{"compound": "NaCaSbCl6", "space_group": "P312", "method": "MACE-MPA-0+D3(BJ) (machine-learned potential)", "elastic tensor component C44 [GPa]": 10.57, "ν_H": 0.295, "polycrystalline P-wave velocity [km s⁻¹]": 3.575, "polycrystalline shear wave velocity [km s⁻¹]": 1.926, "Debye temperature from elastic constants [K]": 211.9}
{"compound": "Ta2MnCuPt12", "space_group": "I4/mmm", "system": "+1% biaxial strain in the (001) plane", "method": "PBEsol", "unit cell dimension a [Å]": 5.600, "c-axis length [Å]": 15.30, "D_calc [g/cc]": 19.52, "⟨d_NN⟩ [Å]": 2.739, "shortest Cu nearest-neighbour distance [Å]": 2.754, "distance from Cu to its farthest first-shell neighbor [Å]": 2.800}
{"compound": "Sr3MnN3", "space_group": "P63/m", "system": "+1% biaxial strain in the (0001) plane", "method": "r2SCAN", "unit cell dimension a [Å]": 7.746, "c-axis length [Å]": 5.227, "D_calc [g/cc]": 4.400, "⟨d_NN⟩ [Å]": 2.131, "shortest Sr nearest-neighbour distance [Å]": 2.653, "distance from Sr to its farthest first-shell neighbor [Å]": 2.913, "lab value": "unstrained Sr3MnN3 (P63/m): a = 7.642 Å"}
{"compound": "ScNb3C2P2", "space_group": "P3m1", "system": "-0.5% uniaxial strain along [1-100]", "method": "HSE06", "volume per atom [Å^3/atom]": 13.7}
{"compound": "Nb3Rh", "space_group": "Cmcm", "method": "r2SCAN", "volume per atom [Å^3/atom]": 16.8, "lab value": "Nb3Rh (Pm-3n): volume 16.73 Å³/atom (diffraction)"}
{"compound": "La2Au6Tl", "space_group": "P-3m1", "method": "HISS", "lowest zone-center optical phonon frequency (negative if imaginary) [cm-1]": 23.51}
{"compound": "Mn2Fe5Co3", "space_group": "P2/m", "method": "PBEsol", "remark": "doubtful", "computed band gap E_g [eV]": 0.00}
{"compound": "SrAu5Zn", "space_group": "I-4m2", "system": "at 2.5 gigapascals", "method": "r2SCAN", "unit cell dimension a [Å]": 7.134, "c-axis length [Å]": 5.294, "D_calc [g/cc]": 14.03, "⟨d_NN⟩ [Å]": 2.792, "shortest Sr nearest-neighbour distance [Å]": 3.067, "distance from Sr to its farthest first-shell neighbor [Å]": 3.304}
{"compound": "Cu8Sn", "space_group": "I4/mmm", "method": "PBEsol", "volume per atom [Å^3/atom]": 12.4}
{"compound": "BaBiCuSe3", "space_group": "Cmcm", "method": "MACE-MPA-0 (machine-learned potential)", "lowest zone-center optical phonon frequency (negative if imaginary) [cm-1]": 24.81}
{"compound": "Mo2Cr3C2", "space_group": "C2/m", "method": "AM05", "remark": "doubtful: it includes the strain energy of another functional's geometry", "enthalpy of formation [eV atom⁻¹]": -0.13}
{"compound": "Ga2Te5", "space_group": "Cmc21", "method": "r2SCAN+D3(BJ)", "electron effective mass m* [m₀]": 0.30}
{"compound": "RhNiCu3Al5", "space_group": "P4mm", "system": "-1% (100) biaxial strain", "method": "SevenNet-0 (machine-learned potential)", "energy difference ΔE with respect to the unstrained lattice [meV per atom]": 0.631, "⟨σ_∥⟩ (tension positive) [GPa]": -0.783}
{"compound": "Mo4Ru3Co", "space_group": "I4/mmm", "method": "SevenNet-0 (machine-learned potential)", "enthalpy of formation [eV atom⁻¹]": -0.04}
{"compound": "C26H26Br2N2S3", "space_group": "P-1", "method": "DSH", "computed minimum direct band gap [eV]": 2.055}
{"compound": "HfPt2Se6", "space_group": "C2/m", "method": "HSE06+D3(BJ)", "remark": "doubtful: it includes the strain energy of another functional's geometry", "enthalpy of formation [eV atom⁻¹]": -0.76}